At the HSE06@PBE level, cubic BZO (under biaxial strain of -1% in the (111) plane) shows a computed minimum direct band gap of 5.189 eV. When unstrained BaZrO3 (cubic perovskite, Pm-3m) is measured, the smallest direct gap is 4.89 eV (UV-visible transmittance).